Calculated properties

PET-MAD-S 1.6 (machine-learned potential) predicts that tetragonal Si (space group I4/mmm, #139) has an elastic modulus C44 of 5.55 GPa and a ν_VRH of 0.400. Experimentally, Si (amorphous) has a Poisson's ratio of 0.22 (298 K). r²SCAN+D3(BJ) predicts that monoclinic C2H4P4 (space group Cc, #9) has a formation enthalpy of 0.10 eV/atom. MN15-L predicts that tetragonal Ba2 F2 O2 Pt1 (space group I4/mmm, #139) (-3.6% biaxial strain parallel to (110)) has a mean density of states in a window of roughly ±0.2 eV centred on E_F of 0.245 states/eV per atom. DFT-PBEsol predicts that tetragonal Ag2 Ga1 Pd4 Zn1 (space group P4/mmm, #123) has an elastic modulus C33 of 190.7 GPa, an elastic modulus C44 of 83.80 GPa, a ν_VRH of 0.344, a speed of sound (longitudinal, polycrystalline) of 4.626 km/s, an aggregate shear-wave velocity V_S of 2.254 km/s and a Debye temperature from elastic wave velocities of 307.7 K. r²SCAN+rVV10 predicts that tetragonal Ir1 Mg1 Rh1 Zr1 (space group P-42m, #111) has a V/N of 16.1 Å3/atom. DFT (LDA) predicts that NiAs-type TiTe (space group P6_3/mmc, #194) (at 3 GPa) has a V/N of 19.5 Å3/atom. In experiments on TiTe (P63/mmc) at ambient pressure, the volume is 20.34 Å³/atom (diffraction). DFT-r2SCAN gives CrPt2Ga (space group P4/mmm) a mean density of states in a window of roughly ±0.4 eV centred on E_F of 0.310 states/eV per atom, a Voigt–Reuss–Hill shear modulus of 84.29 GPa, a polycrystalline Young's modulus (Hill) of 220.9 GPa, a largest atomic spin magnetic moment of 3.603 μ_B, a ν_VRH of 0.310 and a speed of sound (longitudinal, polycrystalline) of 4.615 km/s. DFT-r2SCAN gives orthorhombic Cl7 K1 Mn2 (space group Cmmm, #65) (remark: not the ground state; doubtful) a hole eff. mass (directional harmonic avg.) of 1.562 m_0 and a largest atomic spin magnetic moment of 3.719 μ_B. DFT-r2SCAN predicts that orthorhombic P1 Se1 Ti1 (space group Immm, #71) (remark: doubtful: it includes the strain energy of another functional's geometry) has a formation enthalpy of -1.04 eV/atom. DFT-r2SCAN predicts that monoclinic Mg5 Ta3 Zr1 (space group C2/m, #12) (ordered, space group C2/m, 43% unlike pairs) has a mean density of states in a window of roughly ±0.4 eV centred on E_F of 0.527 states/eV per atom and a ΔE relative to the Imm2 configuration of -4.730 meV per atom. DFT-PBEsol predicts that infinite-layer SrCuO2 (space group P4/mmm) (-1.2% biaxial strain in the (100) plane) has a mean density of states in a window of roughly ±0.2 eV centred on E_F of 0.177 states/eV per atom, a mean magnitude of the group velocity on the Fermi surface of 6.761 10⁵ m/s, a strain-induced change in total energy of 2.605 meV per atom and a half-trace of the in-plane stress tensor (compression negative) of -2.740 GPa. DFT-HSE06 predicts that MgHgSe2 (space group R3m) has a calculated direct band gap of 1.106 eV. DFT (LDA) predicts that MgHg2Te3 (space group P-3m1) has a calculated band gap of 0.00 eV. PET-OMat-S (machine-learned potential) predicts that LuCo3CuC (space group P6/mmm) (-0.8% uniaxial strain along [0001]) has a V/N of 11.9 Å3/atom. HSE12s gives hexagonal As1 Sb1 (space group P6_3/mmc, #194) (remark: doubtful: it includes the strain energy of another functional's geometry) a ΔE relative to C2/m of 178.1 meV per atom. DFT-PBEsol gives rhombohedral Mg1 Mo1 N2 (space group R-3m, #166) (fixed MgTiN2 cell) an elastic modulus C13 of 169.1 GPa, an elastic modulus C33 of 441.0 GPa, an elastic modulus C44 of 155.7 GPa, a ν_VRH of 0.243, a speed of sound (longitudinal, polycrystalline) of 8.469 km/s and an aggregate shear-wave velocity V_S of 4.932 km/s. PET-OMat-S (machine-learned potential) gives PtPd6Au (space group P4/mmm) a bulk modulus K of 169 GPa. r²SCAN+rVV10 gives trigonal Br6 Cd1 Ni2 (space group P-31m, #162) a formation enthalpy of -1.00 eV/atom. HISS predicts that monoclinic O6 Sr2 Ti1 W1 (space group C2/m, #12) (-1.6% axial strain in the [100] direction) has a mean density of states in a window of roughly ±0.2 eV centred on E_F of 0.242 states/eV per atom, a strain-induced change in total energy of 2.145 meV per atom and a uniaxial stress (tension positive) of -3.773 GPa. DFT-r2SCAN gives trigonal Cu7 Rh2 (space group P-31m, #162) a density of 9.944 g/cm³, a mean nearest-neighbour (NN) spacing of 2.530 angstrom, a cell parameter a of 4.465 angstrom, a unit-cell edge length c of 6.292 angstrom and a Rh-site bond length averaged over the 12 nearest neighbours of 2.591 angstrom. DFT (LDA) gives trigonal In2 Te3 (space group P3m1, #156) (remark: doubtful: it includes the strain energy of another functional's geometry) a formation enthalpy of -0.02 eV/atom. In the lab, In2 Te3 (cubic, F-43m) shows a formation enthalpy of -191.6 kJ/mol (298 K). DFT-r2SCAN predicts that tetragonal Cd1 Pb1 Se2 (space group I-42d, #122) has a hole eff. mass (directional harmonic avg.) of 1.033 m_0. PET-OMAD-S (machine-learned potential) gives rhombohedral Br1 Cl2 Rb1 (space group R-3m, #166) (+2% biaxial strain parallel to (0001)) a V/N of 30.8 Å3/atom. MACE-MPA-0 (machine-learned potential) gives monoclinic Hg1 K1 Te1 (space group C2/m, #12) (remark: without LO-TO splitting) a highest optical phonon frequency at Γ of 126 cm⁻¹.